Simulation summary

DFT (PBEsol) gives an atomically thin sheet of CuO2Sn (-0.8% uniaxial strain in its plane, at right angles to a shortest lattice vector) (remark: doubtful) a N(E) within ~0.2 eV of EF of 0.246 states/eV per atom.

PW91 predicts that BiSn (Fm-3m) (remark: doubtful: the k-mesh, or the interpolation on it, may be too coarse) has a N(E) within ~0.2 eV of EF of 0.617 states/eV per atom and a Fermi-surface average of vF of 12.61 10⁵ m/s.

optB88-vdW predicts that sodium iron arsenide (P4/nmm) has a N(E) within ~0.2 eV of EF of 0.538 states/eV per atom.

TPSS predicts that rock-salt argentous fluoride (Fm-3m) (+1.2% uniaxial strain along [001]) (remark: doubtful) has a N(E) within ~0.2 eV of EF of 0.186 states/eV per atom.

DFT (PBEsol) predicts that titanium monoboride (Pnma) (+2.25% shear strain between [001] and [010]) has a N(E) within ~0.2 eV of EF of 0.498 states/eV per atom, an elastic strain energy of 3.382 meV atom⁻¹ and a shear stress τ of 4.628 GPa.

DFT (PBE) predicts that HfN4Nb3 (R-3m) has a N(E) within ~0.2 eV of EF of 0.429 states/eV per atom.

DFT (PBE) predicts that Bi2LaO6Ti (P3m1) has a N(E) within ~0.2 eV of EF of 0.371 states/eV per atom, a spin polarisation of the electronic states near the Fermi level of 85.18 % and a largest atomic spin magnetic moment of 0.785 Bohr magnetons.

r2SCAN meta-GGA gives AlW (P4/mmm) (on the lattice of TiAl) a N(E) within ~0.2 eV of EF of 0.708 states/eV per atom, a Fermi-surface average of vF of 6.307 10⁵ m/s, an elastic constant C11 of 322.6 GPa, an elastic constant C12 of 45.57 GPa, an elastic constant C13 of 140.3 GPa and an elastic constant C33 of 207.6 GPa.

DFT (PBE) gives PdSi (P213) a N(E) within ~0.2 eV of EF of 0.321 states/eV per atom.

DFT (PBE) predicts that Ge3Pd3TaTi2 (Amm2) (+3% biaxial strain in the (100) plane, other dimensions held) has a N(E) within ~0.2 eV of EF of 0.594 states/eV per atom, an elastic strain energy of 29.25 meV atom⁻¹ and an avg. in-plane stress (+ = tension) of 9.159 GPa.

PBE+SOC predicts that TiSi2 (Fm-3m) has a N(E) within ~0.2 eV of EF of 1.117 states/eV per atom, a Fermi-surface average of vF of 3.449 10⁵ m/s and a largest atomic spin magnetic moment of 0.000 Bohr magnetons.

BLYP predicts that Si2TiW (Pmc21) (+1.5% uniaxial strain along [010], other dimensions held) has a N(E) within ~0.2 eV of EF of 0.730 states/eV per atom.

DFT-LDA predicts that AlBiIn2P2 (P3m1) has a N(E) within ~0.2 eV of EF of 0.210 states/eV per atom.

DFT (PBEsol) predicts that Ge3Pt4Si (Pm) (+3% biaxial strain in the (100) plane) has a N(E) within ~0.2 eV of EF of 0.324 states/eV per atom, an elastic strain energy of 17.76 meV atom⁻¹ and an avg. in-plane stress (+ = tension) of 5.844 GPa.

DFT-LDA predicts that C2GeMn6Zn (P4/mmm) (+1% uniaxial strain along [001]) has a N(E) within ~0.2 eV of EF of 0.854 states/eV per atom, a spin polarisation of the electronic states near the Fermi level of -19.38 %, a largest atomic spin magnetic moment of 1.606 Bohr magnetons, an elastic strain energy of 1.431 meV atom⁻¹ and a longitudinal stress in uniaxial tension (+) or compression (−) of 4.465 GPa.

DFT (PBEsol) gives fcc cobalt metal a N(E) within ~0.2 eV of EF of 1.138 states/eV per atom, a Fermi-surface average of vF of 3.769 10⁵ m/s, a spin polarisation of the electronic states near the Fermi level of -74.11 %, a Hill-averaged shear modulus GH of 115.0 GPa, a modulus of elasticity (Hill average) of 297.6 GPa and an elastic constant C11 of 332.1 GPa. When it is measured, the Young's modulus is 199.7 GPa (β (fcc), 298 K) and the C11 is 225 GPa (298 K). When Co (P63/mmc) is measured, the shear modulus is 80 GPa (298 K).

DFT (PBE) gives Hf3N5Ti2 (R-3m) (-1.5% biaxial strain in the (0001) plane) a N(E) within ~0.2 eV of EF of 0.326 states/eV per atom.

r2SCAN meta-GGA gives Pd (Fm-3m) (at 3 GPa) a N(E) within ~0.2 eV of EF of 2.038 states/eV per atom, a Fermi-surface average of vF of 2.976 10⁵ m/s and a melting point of 1714 K. As measured, Pd (Fm-3m) at ambient pressure has a melting point of 1828 K (99.5% commercial purity).

DFT (PBE) predicts that Al2CoCu (P4/mmm) has a N(E) within ~0.2 eV of EF of 0.531 states/eV per atom, a Fermi-surface average of vF of 4.572 10⁵ m/s, a Hill-averaged shear modulus GH of 63.87 GPa, a modulus of elasticity (Hill average) of 167.8 GPa, an elastic constant C11 of 276.2 GPa and an elastic constant C12 of 47.05 GPa.

DFT-LDA gives InNiPd2 (F-43m) (at 6 GPa) a N(E) within ~0.2 eV of EF of 0.503 states/eV per atom and a Fermi-surface average of vF of 5.302 10⁵ m/s.

rev-vdW-DF2 predicts that vanadium(IV) selenide (P-3m1) (at 3 GPa) has a N(E) within ~0.2 eV of EF of 0.788 states/eV per atom and a Fermi-surface average of vF of 3.077 10⁵ m/s.

DFT (PBEsol) gives B2CrMo (I-4m2) a N(E) within ~0.2 eV of EF of 0.543 states/eV per atom.

DFT (PBE) predicts that Cu2CoSnS4 (I-42m) has a N(E) within ~0.2 eV of EF of 0.317 states/eV per atom, a spin polarisation of the electronic states near the Fermi level of -40.05 % and a largest atomic spin magnetic moment of 2.051 Bohr magnetons.

GFN1-xTB (tight binding) gives an atomically thin sheet of Nb2S3Se (+1.2% biaxial strain in its plane) a N(E) within ~0.2 eV of EF of 1.372 states/eV per atom, an elastic strain energy of 2.418 meV atom⁻¹ and a mean normal membrane stress (tension positive) of 0.920 N/m.